PBEsol predicts that the CaCo2Si2 (100) surface (I4/mmm) (9.6 Å slab) has an electronic DOS in a window of about ±0.2 eV centered on the Fermi energy of 0.665 states/eV per atom. HSE06 gives the neutral oxygen vacancy (V_O) in Sr2FeTaO6 (Fm-3m) (30-atom supercell) (remark: not the ground state) a calculated max. energy gap near EF of 0.533 eV and a total magnetic moment per cell of 13 μB. Experimentally, Sr2FeTaO6 (alloy, Pnma) has a band gap of 2.08 eV (nanostructure, diffuse reflectance). HSE06 predicts that FrAsSe3 (P2_1) has a calculated direct gap Eg,dir of 2.229 eV. PBEsol predicts that the neutral germanium vacancy (V_Ge) in YNi2GeP (I4mm) (relative to the pure elements, supercell of 25 atoms) has an E_f of 2.38 eV. r2SCAN predicts that the Cs2ScCoBr6 (10-10) surface (P-3m1) (13.1 Å slab) has a calculated bandgap energy of 1.19 eV. DD-r²SCANH gives AuSbTe (C2/c) a calculated max. energy gap near EF of 0.760 eV and a calculated occupied-unoccupied gap of 0.760 eV. PET-OMat-S (machine-learned potential) predicts that Ge substituting for Sn (site 3 of 3) in Ca2Ag3AlSn4 (C222) (1 in 12) has an energy of substitution of -0.08 eV. r2SCAN gives the NbCu2Zn3 (110) surface (P4/mmm) (6.0 Å slab) a surface formation energy of 1.74 J/m2. r2SCAN gives Rb2LiRhBr6 (P-3m1) (remark: doubtful) a directionally averaged hole effective mass (harmonic mean) of 2.580 m_e. PBE0-1/3 predicts that K5PdO2Br (P4/mmm) has a calculated max. energy gap near EF of 2.964 eV and a calculated occupied-unoccupied gap of 2.964 eV. PBEsol predicts that the LaFe (11-20) surface (R-3m) (5.9 Å slab) has a mean nearest-neighbor separation of 2.451 Å, a slab thickness between the outermost nuclei of 4.135 Å and a smallest interatomic separation of 2.142 Å. mBEEF gives the Ru3CoAl4 (100) surface (I4/mmm) (10.4 Å slab) an electronic DOS in a window of about ±0.2 eV centered on the Fermi energy of 0.670 states/eV per atom. AM05 predicts that Zr4RuRh (P4/mmm) has an electronic DOS in a window of about ±0.4 eV centered on the Fermi energy of 0.920 states/eV per atom. PBEsol gives gallium-site mercury (Hg_Ga) in Fe2NiGa (I4/mmm) (sublattice concentration 1/9) an energy of substitution of 2.01 eV. r²SCAN0 gives YCu4In (F-43m) a calculated max. energy gap near EF of 0.636 eV and a calculated occupied-unoccupied gap of 0.636 eV. r2SCAN predicts that the neutral niobium vacancy (V_Nb) in Rb3NbSeTe3 (R3m) (32-atom supercell) has a calculated max. energy gap near EF of 0.557 eV and a calculated occupied-unoccupied gap of 0.557 eV. PBEsol predicts that tin-site manganese (Mn_Sn) in La5Sn3O (P6_3/mcm) (sublattice concentration 1/12) has an electronic DOS in a window of about ±0.4 eV centered on the Fermi energy of 0.781 states/eV per atom, a spin polarization near the Fermi level of -6.20 %, a total magnetic moment per cell of 1.754 μB and a maximum spin magnetic moment on a single atom of 3.418 μB. PBEsol gives Mg4Ag4Zn7Ga (C2/m) (close pair) (remark: doubtful) a pair interaction energy (negative = attractive) of 0.012 eV. PBEsol gives Cd substituting for Zn (12-fold site) in Mg7YZn5 (C2) (1 in 10) an electronic DOS in a window of about ±0.4 eV centered on the Fermi energy of 0.335 states/eV per atom. r²SCAN+D3(BJ) predicts that TiMoS2SeTe (Pm) has an average volume per atom of 20.9 Å³ per atom. r²SCAN+D3(BJ) gives a neutral antimony-on-indium antisite (Sb_In) (site 3 of 6) in In6Ga2As7Sb (Cm) (48-atom supercell) a calculated occupied-unoccupied gap of 0.000 eV. LAK gives a neutral rhodium-on-platinum antisite (Rh_Pt) in RhPtAl2 (Cmmm) (relative to the pure elements, supercell of 32 atoms) (remark: doubtful: it includes the strain energy of another functional's geometry) an E_f of -0.29 eV. LAK gives Sr5Ta3SbO15 (P3m1) (remark: doubtful: it includes the strain energy of another functional's geometry) an E_mix (ref. Sr5Ta4O15 and Sr5Sb4O15, both P-3m1) of 0.390 meV/atom. HSE06 predicts that GaAlNP (Pmc21) has a calculated direct gap Eg,dir of 1.131 eV and a directionally averaged hole effective mass (harmonic mean) of 0.466 m_e.